| formula | symmetry | system | functional | remark | result | expt. |
|---|---|---|---|---|---|---|
| TiTa2Mo | F-43m | - | PBEsol | - | ΔEf -0.01 eV/atom | - |
| NaYbSe2 | P63/mmc | - | PET-OMat-S (machine-learned potential) | - | elastic modulus C44 9.61 GPa; polycrystalline Poisson's ratio ν (Hill average) 0.296; vL (polycrystal) 3.417 km s⁻¹; shear sound speed (polycrystalline) 1.840 km s⁻¹; Debye temperature from elastic constants 207.3 K | - |
| wurtzite-stannite Cu2HgGeS4 | Pmn21 | +0.75% biaxial strain in the (010) plane | MACE-MPA-0 (machine-learned potential) | - | V/N 20.7 A^3/atom | unstrained Cu2HgGeS4 (I-42m): volume 19.84 Å³/atom (diffraction) |
| Ni3AgCu2 | P3m1 | - | EAM (force field) | - | elastic modulus C44 32.52 GPa; polycrystalline Poisson's ratio ν (Hill average) 0.354; vL (polycrystal) 4.405 km s⁻¹; shear sound speed (polycrystalline) 2.095 km s⁻¹; Debye temperature from elastic constants 302.0 K | - |
| RbTl2TaSe4 | I-42m | - | PET-OMat-S (machine-learned potential) | without LO-TO splitting | highest optical phonon frequency at Γ 264 cm-1 | - |
| B20 MnGe | - | +2% biaxial strain in the (111) plane | PBEsol | - | unit cell dimension a 4.720 Å; ρ 8.065 g/cm3; average distance from each atom to its closest neighbor 2.402 Å; shortest Ge–neighbor distance in the first coordination shell 2.363 Å; distance from Ge to its farthest first-shell neighbor 2.962 Å; perpendicular strain ε⊥ along the (111) normal -1.514 % | unstrained MnGe (B20 (FeSi type), P213): a = 4.795 Å (X-ray powder diffraction) |
| β-WB | - | -0.8% uniaxial strain along [010] | r2SCAN | - | distance from W to its farthest first-shell neighbor 2.459 Å; average Poisson strain 0.264 % | - |
| La3Fe2N6 | I4/mmm | - | PBEsol | - | DOS near EF (about ±0.4 eV) 0.525 states/eV per atom; electron spin polarization in an energy window around EF -28.05 %; largest on-site spin moment 1.812 μB | - |
| WSn3S2Se6 | P3m1 | - | N12 | - | DOS near EF (about ±0.4 eV) 0.244 states/eV per atom | - |
| PdNi2InSb | P3m1 | +1% biaxial strain in the (0001) plane | PBEsol | - | DOS near EF (about ±0.2 eV) 0.537 states/eV per atom; E(ε) − E(0) 2.969 meV atom⁻¹; mean in-plane normal stress in the tension-positive convention 2.910 GPa | - |
| Ga2SnGeO7 | Cm | - | r2SCAN | - | ΔEf -1.88 eV/atom | - |
| Na5CuN2 | I4/mmm | - | PBEsol | - | calculated band-gap energy 0.00 eV | - |
| Cd4SSe2Te | P4/mmm | - | r2SCAN | without LO-TO splitting | highest optical phonon frequency at Γ 262 cm-1 | - |
| bromoform (CHBr3) | P6_3 | at 3 GPa | SevenNet-l3i5+D3(BJ) (machine-learned potential) | without LO-TO splitting | highest optical phonon frequency at Γ 3137 cm-1 | - |
| AlB4NAs4 | R3m | at 5 GPa | GFN1-xTB (tight binding) | - | DOS near EF (about ±0.2 eV) 0.117 states/eV per atom | - |
| Cu2CrSiSe4 | Pmn2_1 | +3.6% biaxial strain in the (100) plane, other dimensions held | r2SCAN | - | DOS near EF (about ±0.4 eV) 0.335 states/eV per atom; electron spin polarization in an energy window around EF 92.47 %; largest on-site spin moment 3.898 μB; mean in-plane normal stress in the tension-positive convention 4.443 GPa | - |